Calculated properties

- Mn3Al2Hf in P4/mmm, #123, +3.6% [100]/[001] shear strain: LDA calculated VBM–CBM gap 0.00 eV
- NaCl-type stannous selenide: PET-OMAD-S (machine-learned potential) G_Hill 22.42 GPa, Young's modulus (Voigt–Reuss–Hill average) 59.40 GPa, elastic stiffness constant C11 136.3 GPa, elastic stiffness constant C12 16.61 GPa, elastic stiffness constant C44 9.94 GPa, Poisson's ratio (Voigt–Reuss–Hill average) 0.325 [measured: SnSe (Pnma): Young's modulus = 26.4 GPa (ultrasonic pulse echo); SnSe (α, Pnma): shear modulus = 16 GPa, Poisson's ratio = 0.22]
- Al3In3PSb5 in P3m1, #156: MACE-MPA-0 (machine-learned potential) E_f -0.15 eV/atom
- Ge3Si2C in I-4m2, #119: PBEsol elastic Debye temperature θD 480.3 K
- Sr2LaBiO6 in R-3, on the lattice of Ca2LaBiO6: PBEsol lowest zone-center optical phonon frequency (negative if imaginary) 70.05 cm-1
- lithium aluminum ditelluride (LiAlTe2) in I4/mcm, #140: LDA (remark: doubtful) harmonic average of the effective mass of holes over crystal directions 0.395 m_e
- RuO2 in P42/mnm, -1.5% biaxial strain in the (001) plane: GFN1-xTB (tight binding) (remark: without LO-TO splitting) ω_max(Γ) 575 cm-1 [measured: unstrained RuO2 (rutile, P42/mnm): highest zone-centre phonon = 716 cm⁻¹ (single crystal, B2g, highest of Raman-active modes only, Raman scattering)]
- RuSi2 in Fm-3m, #225: r2SCAN mean atomic volume 14.9 Å³/atom
- ordered PbS0.25Se0.5Te0.25 in R3m, #160: r2SCAN+rVV10 mean atomic volume 29.4 Å³/atom
- RuLaBa2O6 in P-1, #2: TPSSh (remark: not the ground state) maximum local spin moment 2.067 Bohr magnetons [measured: ordered moment = 1.96 μB (powder, for Ru, neutron diffraction)]
- TiRh3 in Pm-3m, +3% uniaxial strain along [111]: HSE06 calculated VBM–CBM gap 0.00 eV [measured: unstrained TiRh3 (Pm-3m): band gap = 0 eV (a metal, no gap)]
- Cd4PbSe5 in Imm2, #44, +3.6% [100]/[010] shear strain: PBEsol (remark: without LO-TO splitting) ω_max(Γ) 187 cm-1
- GaMoNbSc in P4mm, #99, biaxially strained by +0.5% in the (110) plane: PET-OMat-S (machine-learned potential) strain-induced change in total energy 0.607 meV per atom, average in-plane stress (tensile positive) 1.056 GPa
- wurtz-stannite CdCu2SiS4, +1.5% strain applied along the [010] axis: PBEsol (remark: doubtful) mean clamped-ion dielectric constant 7.817, n_avg (long-wavelength limit, mean over directions) 2.796
- rutile (titanium(IV) oxide): r2SCAN (remark: doubtful: two programs disagree under PBEsol) static k value 479.7 [measured: static permittivity = 85 (rutile, ceramic, 99.5% TiO2)]
- carbon (C) in Fd-3m, #227, -2.4% strain applied along the [111] axis: PBEsol strain-induced change in total energy 13.31 meV per atom, stress along the uniaxial loading direction (positive for tension) -31.16 GPa
- Ni2CaLa2 in Cmmm, #65: r2SCAN near-Fermi-level density of states (DOS, window half-width ≈ 0.2 eV) 0.853 states/eV per atom, direction-averaged Drude plasma frequency 3.736 eV, ⟨ρλ⟩ (orientational average) 15.05 10⁻¹⁶ Ω m²
- ordered Mo0.5W1.5IrCu in C222, #21: r2SCAN+SOC near-Fermi-level density of states (DOS, window half-width ≈ 0.4 eV) 0.844 states/eV per atom, energy relative to the composition-weighted average of W2IrCu and Mo2IrCu in their I4/mmm forms -2.282 meV per atom
- SnGaAuPd2 in P3m1, #156: HSE06 (remark: doubtful: it includes the strain energy of another functional's geometry) E_f -0.45 eV/atom
- AlGaTe5 in I-4: PBEsol+D3(BJ)-ATM (remark: doubtful) static k value 25.8
- InGa2NAs2 in Imm2: PBEsol bulk elastic modulus 84 GPa
- WAgPtNi in I-4m2: LDA near-Fermi-level density of states (DOS, window half-width ≈ 0.2 eV) 0.836 states/eV per atom, mean carrier speed at the Fermi energy 2.660 10⁵ m/s
- IrGeSe4 in P-1, #2: LDA near-Fermi-level density of states (DOS, window half-width ≈ 0.4 eV) 0.605 states/eV per atom
- SnInNi in I4/mmm, #139, with the lattice vectors of NiAuSn: LDA calculated VBM–CBM gap 0.00 eV
- ordered Zn0.8Cd0.2S0.4Te0.6 in Cm, #8: HSE06 calculated VBM–CBM gap 1.68 eV
- BeMgSrN2 in I4mm, #107: HSE06 effective mass of electrons 0.22 m_e
- Bi2LaO4Br in P4/mmm, #123, +0.8% strain applied along the [100] axis: PBEsol lowest zone-center optical phonon frequency (negative if imaginary) 51.95 cm-1, mean clamped-ion dielectric constant 6.213, n_avg (long-wavelength limit, mean over directions) 2.493
- wurtzite MgTe in P63mc: GW (G0W0@HSE06) calculated VBM–CBM gap 4.16 eV [measured: band gap = 3.49 eV (β, wurtzite, direct)]
- CuGa3As2Se2 in P-4m2: LDA mean atomic volume 21.7 Å³/atom
- AlB2-type chromium diboride in P6/mmm, #191: PBEsol magnetic moment 0.21 Bohr magnetons per atom
- dilanthanum triselenide (La2Se3) in C2/m, #12: HSE06 calculated VBM–CBM gap 2.50 eV [measured: La2Se3 (I-43d): band gap = 2.3 eV]
- Al2PtTa in Cmmm, #65: r2SCAN cell length a 4.037 Å, b-axis lattice constant 4.058 Å, cell length c 7.545 Å, density ρ 11.55 g/cm³, mean NN distance 2.707 Å, avg. distance from Ta to its 12 NNs 2.873 Å